Computed values

Cu3Ni (111) surface (Pm-3m, cubic), 6.1 Å film
functional: WC
vacuum work function: 5.05 eV

Al4As3P (P-43m, cubic)
functional: GFN1-xTB (tight binding)
polycrystalline shear modulus in the Voigt-Reuss-Hill approximation: 30.46 GPa
Hill-averaged Young's modulus: 79.59 GPa
frequency of the highest optical mode at Γ in the computed cell: 386.3 cm-1
ΔH_mix relative to AlP (F-43m) and AlAs (F-43m): -20.06 meV atom⁻¹
Poisson's ratio (Hill): 0.306
Vickers hardness predicted by an empirical model: 4.600 GPa

Mo2WO9 (P-3m1)
functional: MACE-MPA-0 (machine-learned potential)
average volume per atom: 14.3 Å³ per atom

W3MoTe7Se (Pm)
functional: PBE+D3(BJ)
density of states N(E) averaged over approximately EF ± 0.4 eV: 0.310 states/eV per atom

orthorhombic Cd2SnO4 (010) surface, 9.9 Å film
functional: PBE
computed electronic band gap: 0.68 eV

InGa2Al2As5 (Cm, monoclinic)
functional: PBE
a: 13.66 Å
cell parameter along the b axis: 4.123 Å
lattice constant c: 10.11 Å
D_calc: 4.574 g/cm^3
mean distance to the closest neighbouring atom: 2.500 Å
lattice parameter β (conventional cell): 119.4 deg

AgAl (001) surface (I41/amd, tetragonal), 10.5 Å film
functional: r²SCAN
remark: doubtful: it includes the strain energy of another functional's geometry
surface formation energy: 1.08 J m⁻²

Ge2PbC3 (P3m1, trigonal)
functional: PBEsol
density of states N(E) averaged over approximately EF ± 0.4 eV: 0.181 states/eV per atom

wurtzite AlN
functional: PBEsol+D3(BJ)
remark: doubtful: it includes the strain energy of another functional's geometry
E_form: -1.69 eV atom⁻¹
measured: formation enthalpy = -318 kJ/mol (298 K, Kubaschewski thermochemical tables)

Cd6S4TeSe (Cm, monoclinic)
functional: r²SCAN
average volume per atom: 22.2 Å³ per atom

Na3Li3Cl4I2 (110) surface (P2/m, monoclinic), 6.9 Å film
functional: PBEsol
mean distance to the closest neighbouring atom: 2.484 Å
z_max − z_min of the slab's atomic positions: 6.728 Å
shortest interatomic distance: 2.295 Å

3R-CuAlO2, Li at the Cu position (Li_Cu), 1 in 7
functional: r²SCAN
substitution energy: -1.93 eV